First-principles data

According to GW (G0W0@r2SCAN), IrSbTe (space group P213) has a calculated bandgap of 0.94 eV.
According to SCAN, tetragonal MgNi₂Si₂ (space group I4/mmm) has a DOS within ~0.2 eV of E_F of 0.478 states/eV per atom.
At the GFN1-xTB (tight binding) level, tetragonal B₃N₂P (space group I4̄m2) (+1.5% uniaxial strain along [100]) (remark: without LO-TO splitting) shows an ω_max(Γ) of 980 1/cm.
At the PBEsol level, tetragonal Sc₂GaN₃ (space group I4/mmm) (+1% biaxial strain in the (001) plane) shows a cell volume per atom of 10.8 Å3/atom.
At the optB86b-vdW level, trigonal CoAuIn₃ (space group P3m1) shows a cell volume per atom of 19.7 Å3/atom.
According to r2SCAN, rhombohedral Ba₂LaBiO₆ (space group R3̄) (remark: without LO-TO splitting) has an ω_max(Γ) of 648 1/cm.
When Pt2Si (I4/mmm) is measured, the volume is 15.49 Å³/atom (diffraction). According to LDA, Pt2Si (space group I4/mmm) has a cell volume per atom of 15.0 Å3/atom.
At the LDA level, monoclinic Na₃In₃Se₂S₄ (space group C2/m) shows a calculated bandgap of 1.36 eV.
At the r2SCANh level, hexagonal ordered W₀.₂₅Mo₀.₇₅Se₂ (space group P6̄m2) (+1.5% uniaxial strain along [11-20]) shows a calculated bandgap of 1.39 eV.
At the r2SCAN+rVV10 level, trigonal W₂CrSe₄Te₂ (space group P3m1) (-2.4% uniaxial strain along [0001]) (remark: not the ground state; doubtful) shows a lattice constant a of 3.350 angstrom, a unit-cell parameter c of 20.26 angstrom, a ρ_calc of 8.351 g/cm3, an avg. NN distance r_NN of 2.556 angstrom, a shortest Se nearest-neighbour distance of 2.539 angstrom and a longest center-to-vertex distance in the Se coordination polyhedron of 2.540 angstrom.
Experimentally, unstrained AlP (zincblende, F-43m) has a refractive index of 3 (298 K). According to HSE06+BSE, cubic aluminum monophosphide (+1% biaxial strain in the (110) plane) has a refractive index at 589 nm including excitonic effects of 3.126.
According to HSE06+BSE, trigonal H₂P₂ZrO₆ (space group P3̄m1) has a binding energy E_bind of the lowest momentum-direct exciton of 1.160 eV, an energy of the lowest optically active exciton of 5.510 eV and a refractive index at 589 nm including excitonic effects of 1.806.
According to LDA, trigonal Pt₂S₂SeTe (space group P3m1) (remark: doubtful: it relaxed to a cell whose proportions differ from the given one's by over 8%) has a formation energy from the elements of -0.42 eV per atom.
Experimentally, HgNi (P4/mmm) has a volume of 13.99 Å³/atom (diffraction). At the vdW-DF2 level, cubic HgNi (space group Pm3̄m) shows a cell volume per atom of 17.7 Å3/atom.
According to rVV10, Zn4Te3O (space group P-43m) has a cell volume per atom of 24.5 Å3/atom.
At the PBEsol level, monoclinic Sc₂ZrPdPt₂ (space group C2/c) (+2% biaxial strain in the (001) plane, other dimensions held) shows a lowest zone-centre optic mode frequency (negative when imaginary) of -53.77 1/cm.